Simulation summary

Cu2(SeO4)F2 (Ccce, orthorhombic) / r2SCAN+rVV10 / magnetization M 0.00 μ_B/atom
fergusonite LaNbO4 (C2/c) / r²SCAN / magnetization M 0.00 μ_B/atom
LiNd2OsO6 (P21/c) / r²SCAN / G 60 GPa / elastic modulus (E) 156 GPa
β-CuGaO2 / r2SCAN+U+rVV10 / calculated density 5.86 g/cm³ / energy above the convex hull of competing phases 140 meV per atom [measured: CuGaO2 (R-3m): density = 6.034 g/cm³ (X-ray)]
ScOsO4 (P-42_1m, tetragonal) / r²SCAN / calculated density 7.26 g/cm³ / energy above the convex hull of competing phases 7 meV per atom / cohesive energy per atom 6.18 eV/atom
Sr8Ru4WTeO24 (C2/m, monoclinic) / HSE06 / calculated E_g 2.66 eV
KCN (C2/m, monoclinic) / r²SCAN / calculated density 1.98 g/cm³ / energy above the convex hull of competing phases 138 meV per atom / cohesive energy per atom 4.78 eV/atom [measured: KCN (cubic, Fm-3m): density = 1.52 g/cm³ (298 K)]
TiCoZnSb2 (I4/mmm, tetragonal) / r2SCAN+rVV10 / calculated E_g 0.00 eV
Cu2FeAlO4 (R-3m, rhombohedral) / r2SCANh / calculated direct band gap 1.36 eV / calculated density 5.40 g/cm³ / energy above the convex hull of competing phases 28 meV per atom
Fe2TaAl (Cm, monoclinic) / r²SCAN / bulk modulus 170 GPa
ScTaF8 (P-1, triclinic) / r2SCAN+rVV10 / magnetization M 0.00 μ_B/atom
Pd2SnRuTe6 (P2/m, monoclinic) / r2SCAN+rVV10 / calculated E_g 0.00 eV
Ta2O5 (C2/c, monoclinic) / the learned potential PET-MAD, at its own relaxed structure and not DFT's / V_0 (MLIP-relaxed structure) 13.07 Å³ per atom / MLIP formation energy (MLIP-relaxed structures) -3.002 eV/atom / machine-learned force field energy above the hull of competing phases at MLFF-optimised geometries 90 meV per atom [measured: Ta2O5 (Pmmm): volume = 12.73 Å³/atom (diffraction); Ta2O5 (phase not stated): formation enthalpy = -486 kcal/mol (298 K)]
CoCu2GeAs3 (P-1, triclinic) / r2SCAN+rVV10 / calculated density 7.32 g/cm³ / energy above the convex hull of competing phases 93 meV per atom / cohesive energy per atom 3.87 eV/atom / D(E_F) 0.19 per eV per atom
Nb3N (Pnma, orthorhombic) / r²SCAN / G 99 GPa / elastic modulus (E) 256 GPa
W3SiN5 (C2/m, monoclinic) / r²SCAN / magnetization M 0.00 μ_B/atom